DFT results

[DFT-LDA] Ti2Ag5Au (Cmmm) (remark: doubtful: it includes the strain energy of another functional's geometry): ΔE_f = 0.01 eV/atom
[mBJ] SrSnTeO6 (P312): computed band-gap energy = 4.76 eV
[sX-LDA] MgCN2 (R-3m), -2.4% strain applied along the [11-20] axis: computed lowest direct band-gap energy E_dir = 5.195 eV
[r2SCAN+SOC] Cd2Zn2STe2Se (Pm): cell volume per atom = 27.7 Å³/atom
[rVV10] Nb2O2IBr3 (P1), +3% strain applied along the [010] axis: E(ε) − E(0) = 5.619 meV per atom, uniaxial stress (tension positive) = 2.452 GPa
[DFT (PBEsol)] Ba2LuVO6 (Fm-3m) (remark: doubtful: two programs disagree under PBEsol): lowest zone-center optical phonon frequency (negative if imaginary) = 87.12 cm^-1
[HISS] LaCu2Si (R-3m) (remark: without LO-TO splitting): highest Γ-point phonon frequency = 320 cm^-1
[GFN1-xTB (tight binding)] GeGa2O4 (Ama2), -2% biaxial strain in the (010) plane: E(ε) − E(0) = 5.618 meV per atom, ⟨σ_∥⟩ (tension positive) = -2.923 GPa
[DFT-LDA] Zr2SSe2Te (Pm), +1.6% strain applied along the [001] axis: average DOS within approximately ±0.2 eV of the Fermi level = 0.166 states/eV per atom, E(ε) − E(0) = 2.003 meV per atom, uniaxial stress (tension positive) = 1.591 GPa
[DFT-LDA] AlTe (Fm-3m), -1.5% uniaxial strain along [001]: lowest zone-center optical phonon frequency (negative if imaginary) = 141.1 cm^-1
[DFT (PBEsol)] SrZnInGa2 (Imm2): compression modulus = 54 GPa
[DFT (r2SCAN)] LaAuIn2Si (Imm2): ΔE_f = -0.47 eV/atom
[DFT (PBEsol)] Hf3TaC2N2 (P4/mmm): ΔE_f = -1.37 eV/atom
[DFT (r2SCAN)] VRu5 (Cmmm), cell parameters taken from VNi5: average DOS within approximately ±0.2 eV of the Fermi level = 0.775 states/eV per atom
[optB88-vdW] AuFe2Zn (P4/mmm): lowest zone-center optical phonon frequency (negative if imaginary) = 116.9 cm^-1
[HSEsol] Sn3Si5 (R3m), at 4 GPa: computed lowest direct band-gap energy E_dir = 0.704 eV
[PET-OMAD-S (machine-learned potential)] LuPtP (P-6m2), on the lattice of YPtP: lowest zone-center optical phonon frequency (negative if imaginary) = 82.36 cm^-1
[DFT (PBEsol)] wurtzite MgSe (P6_3mc): computed band-gap energy = 2.52 eV [measured: MgSe (zinc blende, F-43m): band gap 4.05 eV (300 K)]
[SevenNet-0 (machine-learned potential)] VRuCoSi3 (R3m), ε_biax = -1% in the (0001) plane: cell volume per atom = 14.3 Å³/atom
[DFT (PBEsol)] rock-salt BaTe, ε_biax = -0.75% in the (001) plane: cell volume per atom = 41.5 Å³/atom [measured: unstrained BaTe (Fm-3m): volume 42.62 Å³/atom (diffraction)]
[PET-OMat-S (machine-learned potential)] SrAg2PtGe (I4mm): G_Hill = 21.30 GPa, aggregate Young's modulus Y (VRH) = 57.82 GPa, elastic stiffness coefficient c11 = 85.34 GPa, elastic stiffness coefficient c12 = 49.39 GPa, elastic stiffness coefficient c13 = 60.71 GPa, elastic stiffness coefficient c33 = 104.4 GPa
[PET-MAD-S 1.6 (machine-learned potential)] MgZnSe2 (P3m1): lowest zone-center optical phonon frequency (negative if imaginary) = 57.10 cm^-1, directionally averaged lattice thermal conductivity κ_L at 300 K = 15.09 W/mK, in-plane (⊥ c) lattice thermal conductivity at 300 K = 15.80 W/mK, lattice thermal conductivity parallel to c (300 K) = 13.67 W/mK, directionally averaged lattice thermal conductivity at 300 K without isotope scattering = 16.22 W/mK
[r2SCAN+D3(BJ)-ATM] LaAsO3 (R3m): static dielectric constant = 8.2
[DFT (PBEsol)] SrCaO2 (P4/nmm), SL with (m, n) = (2, 2): directionally averaged lattice thermal conductivity κ_L at 300 K = 6.646 W/mK, in-plane (⊥ c) lattice thermal conductivity at 300 K = 7.035 W/mK, lattice thermal conductivity parallel to c (300 K) = 5.866 W/mK, directionally averaged lattice thermal conductivity at 300 K without isotope scattering = 6.668 W/mK
[DFT (PBEsol)] KNaZn2Bi2 (P4mm) (remark: without LO-TO splitting): highest Γ-point phonon frequency = 163 cm^-1
[PET-MAD-S 1.6 (machine-learned potential)] V2TaWGe8 (P-1): ΔE_f = -0.01 eV/atom
[hybrid DFT (HSE06)] TaNb (Cmme), cell parameters taken from TaW: computed band-gap energy = 0.00 eV
[DFT (PBEsol)] ZrTiPt2Si2 (P-4m2), -2.4% (100) biaxial strain, out-of-plane dimension fixed: lowest zone-center optical phonon frequency (negative if imaginary) = 107.9 cm^-1
[DFT-LDA] LuBiO4 (C2/c): average electron effective mass = 0.25 m0
[DFT (r2SCAN)] L12 Ti3Al (Pm-3m): density = 4.291 g/cm3, mean distance to the closest neighbouring atom = 2.858 angstrom, a = 4.041 angstrom, d_min(Al–any atom) = 2.858 angstrom [measured: Ti3Al (P63/mmc): density 4.2 g/cm³]
[r2SCAN+rVV10] Pd2RhIn3 (P-3m1): ΔE_f = -0.55 eV/atom
[DFT (r2SCAN)] BaAg2AlSn (Imm2): ΔE_f = -0.33 eV/atom